First-principles data

formula & space group & case & functional & remark & result & experimental value \\
\hline
CaZn2Sb2 & P-3m1, #164 & - & r2SCAN & - & mean density of states in a window of roughly ±0.4 eV centred on E_F 0.031 states/eV per atom & - \\
(100) Ir2NiSi6 surface & I4/mmm, #139 & 7.9 Å film & PBEsol & - & average distance from each atom to its closest neighbor 2.357 Å; slab thickness between the outermost nuclei 5.976 Å; minimum interatomic distance 2.297 Å & - \\
MoCrB4 & R-3m, #166 & substitutional P on the B site (site 4 of 4), 4.17% P & PBE & - & mean density of states in a window of roughly ±0.4 eV centred on E_F 0.376 states/eV per atom & - \\
inverse Heusler Mn2CoSi & - & - & LDA & doubtful & calculated band gap 0.00 eV & - \\
alpha-MgH2 & P42/mnm & (001) surface, 18.0 Å film & HSE06 & - & calculated E_g^dir 4.999 eV & - \\
InH2F & P4/mmm, #123 & substitutional O on the F site, 1 in 8 & r2SCAN & - & cell parameter a 3.739 Å; unit cell dimension c 4.247 Å; average distance from the impurity site to the 2 nearest atoms 2.012 Å; change in average atomic volume -1.710 % & - \\
SnSiC2 & P3m1 & Ge substituting for Si (site 1 of 3), 1 in 9 & PBE & - & calculated widest band gap in the vicinity of the Fermi level 0.804 eV; calculated energy gap between occupied and unoccupied states 0.804 eV & - \\
(11-20) ScGaN2 surface & P3m1, #156 & 6.8 Å film & PBEsol & doubtful: it includes the strain energy of another functional's geometry & E_surf 1.52 J/m² & - \\
TiTaRu2 & P4/mmm, #123 & - & PET-OMat-S (machine-learned potential) & without LO-TO splitting & ω_max(Γ) 270 cm⁻¹ & - \\
TiMoN2 & P-3m1, #164 & - & PBEsol & doubtful & mean density of states in a window of roughly ±0.2 eV centred on E_F 0.290 states/eV per atom & - \\
Bi2Se & P-3m1, #164 & - & LDA & doubtful & mean density of states in a window of roughly ±0.4 eV centred on E_F 0.550 states/eV per atom & - \\
Si4C & R3m, #160 & - & LDA & - & calculated band gap 0.00 eV & Si0.8C0.2 (alloy, amorphous): band gap 2.0 eV (film, plasma-deposited from SiH4 and C2H4) \\
Mo3Al3SiGe2 & C2 & - & LDA & doubtful: it includes the strain energy of another functional's geometry & excess enthalpy over a mechanical mixture of P3212 MoAlGe and P3212 MoAlSi 2.243 meV per atom & - \\
Hf2ZrS6 & C2/m, #12 & - & PBE+D3(BJ) & - & heat of formation -1.68 eV atom⁻¹ & - \\
WAl12 & Im-3, #204 & neutral W antisite on the Al site, 26-atom cell & PBE & - & mean density of states in a window of roughly ±0.4 eV centred on E_F 0.387 states/eV per atom & - \\
Mg3SbBi & P3m1, #156 & substitutional Li on the Mg site (next to 3 Bi and 3 Sb), under -0.8% of biaxial strain in the (0001) plane, 1 in 18 & r²SCAN+D3(BJ) & - & substitution energy -0.06 eV & - \\
(100) TiWO5 surface & Pmn2_1, #31 & 9.5 Å film & r2SCAN & - & E_surf 0.85 J/m² & - \\
SnSi3 & P3m1, #156 & neutral Sn-site vacancy, 36-atom cell & HSE06 & doubtful & total spin magnetic moment of the cell 0.000 Bohr magnetons & - \\
FeCoPt2 & Pmmm, #47 & - & PET-OMat-S (machine-learned potential) & - & lowest optical-branch frequency at the BZ center (negative for an imaginary mode) 96.03 cm⁻¹ & - \\
(11-20) Zn2SSe surface & R3m, #160 & 7.9 Å film & PBE & - & electron affinity 3.79 eV & - \\
alpha-germanium selenide & Pnma, #62 & free-standing 2D crystal, 2 layers & rev-vdW-DF2 & - & electron affinity 3.72 eV & GeSe (Pnma): electron affinity 4.27 eV (ionisation energy less the band gap) \\
Ba3SnS5 & I4/mcm, #140 & neutral Ba-site vacancy (8-fold site), 36-atom cell & PBEsol0 & doubtful & total spin magnetic moment of the cell 2 Bohr magnetons & - \\
Ni6MoSi6 & P6/mmm & (10-11) surface, 11.0 Å film & LDA & - & work function φ 5.13 eV & - \\
SnPt2S3Se3 & Cm & - & SCAN & - & calculated E_g^dir 1.066 eV & - \\